* marcasite-type ruthenium diarsenide (space group Pnnm, orthorhombic), ε_[010] = +0.5%, uniaxial: GGA-PBEsol a-axis length 5.422 Å, b-axis length 6.201 Å, lattice parameter c 2.966 Å, theoretical density 8.355 g/cm3, nearest-neighbor distance averaged over all atoms 2.442 Å, minimum first-shell distance around Ru 2.442 Å [measured: RuAs2 (Pnnm): a = 5.41, b = 6.17 Å (on the paper's own axes); unstrained RuAs2 (loellingite, Pnnm): density 8.364 g/cm³ (298 K)]
* ZrPCl (space group P3m1, trigonal): LDA orientationally averaged effective hole mass (harmonic average) 1.106 mₑ, Voigt–Reuss–Hill shear modulus 22.32 GPa, Young's modulus E in the Hill approximation 54.94 GPa, single-crystal elastic constant C11 112.6 GPa, single-crystal elastic constant C12 23.35 GPa
* CdPb3SeTe3 (space group P4/mmm, tetragonal): GGA-PBEsol (remark: doubtful) electronic DOS in a window of about ±0.2 eV centered on the Fermi energy 0.088 states/eV per atom
* HfTi2VO8 (space group Cmmm, orthorhombic), -1.6% isotropic strain within the (010) plane: GGA-PBE magnetization M 0.08 μ_B/atom
* Zn4Se3Te (space group P3m1, trigonal): GGA-PBE E_f -0.63 eV/atom
* tetragonal lead titanium oxide, +1% isotropic strain within the (110) plane: WC calculated direct gap Eg,dir 2.291 eV
* calcium titanium oxide (CaTiO3) (space group P4mm, tetragonal), using the PbTiO3 cell parameters: GLLB-SC (remark: doubtful) conduction-band effective mass 0.89 mₑ
* Tl3AsS3 (space group R3m, rhombohedral), shear strain of +6.75% between the [0001] and [11-20] directions: GGA-PBEsol (remark: doubtful) static εr 25.5
* Ga2TeSe (space group R3m), at 1 GPa: PBE+D3(BJ) calculated energy band gap 0.19 eV [measured: GaTe0.5Se0.5 (alloy, monoclinic, C2/m): band gap 1.8 eV (nanostructure, photoluminescence)]
* W3MoSe8 (space group P-6m2): HSE06@PBE calculated direct gap Eg,dir 1.935 eV
* GaAlBP3 (space group C222_1, orthorhombic): GGA-PBEsol conduction-band effective mass 0.34 mₑ
* Ta2S5 (space group Pbam, orthorhombic), under an applied pressure of 3 GPa: r²SCAN ΔH relative to Cmmm -108.3 meV/atom
* tetragonal zinc phosphide: PBE0@PBE calculated energy band gap 1.68 eV [measured: band gap 1.5 eV (300 K, direct)]
* barium selenide (BaSe) (space group Fm-3m, cubic), using the BaTe cell parameters: GW (G0W0@PBE) calculated energy band gap 3.30 eV [measured: unstrained BaSe (cubic): band gap 3.6 eV (70 K, direct)]
* Y2Ga2AlInN6 (space group P1, triclinic), +1.6% isotropic strain within the (001) plane: HSE06@PBE calculated energy band gap 3.03 eV
* GeSi3C4 (space group P3m1, trigonal): HSE06@PBE calculated direct gap Eg,dir 4.342 eV
* SrCd2Sb2 (space group P-3m1, trigonal): r²SCAN calculated energy band gap 0.32 eV
* HgSn4S2Te3 (space group I4mm), at 1 GPa: GGA-PBEsol V/N 27.1 Å³ per atom
* lithium tellurite (Li2TeO3) (space group Cc, monoclinic), -0.5% isotropic strain within the (100) plane: PET-OMat-S (machine-learned potential) energy difference ΔE with respect to the unstrained lattice 0.153 meV/atom, average in-plane normal stress (+ tensile, − compressive) -0.326 GPa
* SnGeC14 (space group P-4m2), -0.5% biaxial strain in the (001) plane: LDA V/N 7.2 Å³ per atom
* α-caesium lead iodide (space group Pm-3m, cubic), under an applied pressure of 1 GPa: B3LYP calculated energy band gap 2.20 eV
* Pb2GaVO6 (space group P4/mmm): PET-MAD-S 1.6 (machine-learned potential) (remark: without LO-TO splitting) highest optical phonon frequency at Γ 693 cm-1
* Ga3AsSb2 (space group Imm2, orthorhombic), ε_[100] = -1.6%, uniaxial: PET-OMAD-S (machine-learned potential) softest optical mode frequency at q = 0 (negative if unstable) 56.96 cm-1
* Ga5AlAs6 (space group Cm, monoclinic): GGA-PBEsol conduction-band effective mass 0.04 mₑ
* α-gallium(III) nitride, +1% isotropic strain within the (0001) plane: GGA-PBEsol static εr 10.7 [measured: unstrained GaN (hexagonal, P63mc): static permittivity 9 (298 K)]
* nickel(II) carbonate (NiCO3) (space group R-3c, rhombohedral), (0001)-layered antiferromagnetic order: GGA-PBE maximum local spin moment 1.583 μ_B, total energy relative to the FM-initialised calculation -31.70 meV per Ni atom [measured: NiCO3 (R-3c): ordered moment 1.9 μB (for Ni, at 4.5 K, by neutron diffraction, on a powder)]
* AlB3N4 (space group Imm2, orthorhombic): LDA E_f -1.30 eV/atom
* CsVMo2O8 (space group P-3m1, trigonal), under an applied pressure of 4 GPa: HSE03 calculated energy band gap 0.00 eV
* GaAlO3 (space group Cm, monoclinic): GGA-PBEsol orientationally averaged effective hole mass (harmonic average) 3.823 mₑ
* alpha-LiH2N, under an applied pressure of 2 GPa: GGA-PBEsol a-axis length 4.783 Å, lattice parameter c 10.06 Å, theoretical density 1.325 g/cm3, nearest-neighbor distance averaged over all atoms 1.284 Å, minimum first-shell distance around N 1.030 Å, longest N bond length in the first coordination shell 1.032 Å [measured: LiH2N (I-4) at ambient pressure: density 1.18 g/cm³ (298 K); LiH2N (tetragonal, I-4) at ambient pressure: a = 5.01, c = 10.22 Å]
* fluorite titania: r²SCAN V/N 9.2 Å³ per atom [measured: TiO2 (P42/mnm): volume 10.39 Å³/atom (diffraction)]
* tungsten trisulphide (WS3) (space group Pm-3m, cubic), +3% isotropic strain within the (001) plane: SevenNet-0 (machine-learned potential) (remark: without LO-TO splitting) highest optical phonon frequency at Γ 274 cm-1